Calculated properties

Crystal; Symmetry; System; Theory; Remark; Result; experimental value
AsAl3B2N6; P3m1; -; PET-OMAD-S (machine-learned potential); doubtful: it includes the strain energy of another functional's geometry; enthalpy of formation -0.71 eV per atom; -
Ti3WO8; No. 21; (010) in-plane biaxial strain of -3%; SevenNet-l3i5 (machine-learned potential); -; atomic volume 12.2 Å³/atom; -
Au2Mn; No. 139; -; DFT-r2SCAN; -; net magnetic moment μ 1.39 μB per atom; saturation moment per atom 1.13 μB (tetragonal, in a saturating field, field-induced ferromagnetic state, fields up to 300 kOe, pulsed-field magnetization)
AlScAs2; No. 156; in the GaAlAs2 lattice; DFT-PBE; -; "C11 99.51 GPa; C12 78.48 GPa; C13 80.27 GPa; C33 104.9 GPa; C44 -10.38 GPa"; -
BaPbZr2O6; Cm; -; MACE-MPA-0+D3(BJ) (machine-learned potential); doubtful; atomic volume 15.1 Å³/atom; -
MgFeF4; Cmmm; -; DFT-PBE; -; lowest zone-centre optic mode frequency (negative when imaginary) 48.11 1/cm; -
α-Ti; -; (0001) in-plane biaxial strain of +2.4%; PET-MAD-S 1.6 (machine-learned potential); -; "strain energy 12.76 meV per atom; mean in-plane stress σ∥ (positive = tensile) 4.793 GPa"; -
TaVO4; P-421m; on the lattice of TaNbO4; DFT-PBEsol; -; "DOS near EF (about ±0.4 eV) 0.372 states/eV per atom; spin polarisation near the Fermi level 89.45 %"; -
γ-InSe; No. 160; +0.8% uniaxial strain parallel to [11-20]; PBE+D3(BJ); -; atomic volume 29.4 Å³/atom; -
Ti2Au3In3; Amm2; at 6 GPa; DFT-PBE; -; DOS near EF (about ±0.2 eV) 0.622 states/eV per atom; -
rock-salt ZrC; No. 225; -; DFT-PBEsol; -; enthalpy of formation -0.94 eV per atom; formation enthalpy -202 kJ/mol (cubic, 298 K)
ordered W0.5Mo0.5P1.5As0.5; No. 8; -; DFT-r2SCAN; -; DOS near EF (about ±0.2 eV) 0.165 states/eV per atom; -
SnGeSi4O12; No. 5; (001) in-plane biaxial strain of -2.4%; rigid-ion Morse (force field); -; atomic volume 13.6 Å³/atom; -
RuIr; P4/mmm; +0.75% shear strain between [001] and [110]; revPBE; without LO-TO splitting; top zone-centre optical mode 161 1/cm; -
CeRuPO; P4/nmm; -; r2SCAN+rVV10; -; atomic volume 15.9 Å³/atom; -
HgZn3Se2Te2; Pmm2; -1% biaxial strain in the (001) plane; PET-OMat-S (machine-learned potential); -; "strain energy 0.995 meV per atom; mean in-plane stress σ∥ (positive = tensile) -0.570 GPa"; -
AlW2N3; No. 71; pressure: 12 GPa; DFT-PBEsol; -; "maximum first-shell bond length around tungsten 2.236 Å; relative volume change -3.166 %"; -
CsAsTe2; No. 127; -; PET-MAD-S 1.6 (machine-learned potential); -; "C44 9.16 GPa; ν (Hill average) 0.308"; -
MgCl2; -; 2D slab, in the MgBr2 lattice; AM05; -; EA 2.49 eV; -
PtTa3Si4; No. 6; -; DFT-PBEsol; -; average of the 7 shortest interatomic distances from the Ta site 2.698 Å; -
MgCdSe2; R3m; +1% biaxial strain in the (10-10) plane; DFT-r2SCAN; -; "strain energy 1.238 meV per atom; mean in-plane stress σ∥ (positive = tensile) 0.717 GPa"; -
ordered Sn0.5Ge0.5; No. 25; -3% [010] uniaxial strain, lateral dimensions fixed; DFT-PBE; -; "strain energy 8.024 meV per atom; σ_uniaxial (tensile > 0) -2.812 GPa"; -
Ti2LaKO6; No. 25; -; DFT-PBEsol; -; "ρ 5.208 g/cc; avg. NN distance rNN 2.080 Å; a 3.886 Å; unit-cell edge length b 7.803 Å; cell length c 3.888 Å; average of the 6 shortest interatomic distances from the Ti site 1.954 Å"; -
Ni2Cs2As2O7; No. 44; -; PBE+U; -; "a 5.659 Å; unit-cell edge length b 10.05 Å; cell length c 9.279 Å"; -
RhRu5; No. 12; (001) in-plane biaxial strain of +1.6%; DFT-PBEsol; -; "DOS near EF (about ±0.2 eV) 1.073 states/eV per atom; strain energy 14.62 meV per atom; mean in-plane stress σ∥ (positive = tensile) 11.13 GPa"; -
Bi3SbSe2Te4; -; 2D slab; PBE+rVV10L; doubtful; ionization potential (IP) 5.67 eV; -
Ti4Cr3CaO12; No. 204; -; PBE+U; -; atomic volume 10.8 Å³/atom; -
NbVO4; No. 65; ε_biax = +1.5% in the (001) plane, all other strains zero; DFT-PBEsol; -; "avg. NN distance rNN 1.994 Å; minimum first-shell coordination distance d_min of V 1.976 Å; maximum first-shell bond length around vanadium 2.015 Å"; -
double perovskite Ba2MgWO6; Fm-3m; -; DFT-PBEsol; -; "a 8.072 Å; ρ 7.311 g/cc; avg. NN distance rNN 2.135 Å; minimum first-shell coordination distance d_min of W 1.934 Å; maximum first-shell bond length around tungsten 1.934 Å"; a = 8.112 Å (single crystal, 300 K, single-crystal X-ray diffraction)
Pb2SnSr; No. 123; pressure: 1.5 GPa; DFT-PBE; doubtful; "DOS near EF (about ±0.2 eV) 0.396 states/eV per atom; average Fermi velocity 4.734 10⁵ m/s"; -
SiC; No. 156; -; DFT-PBE; -; DOS near EF (about ±0.2 eV) 0.271 states/eV per atom; -
VWTi2O8; Pmmm; on the lattice of HfWTi2O8; DFT-PBEsol; -; "avg. NN distance rNN 1.990 Å; average of the 6 shortest interatomic distances from the V site 1.991 Å"; -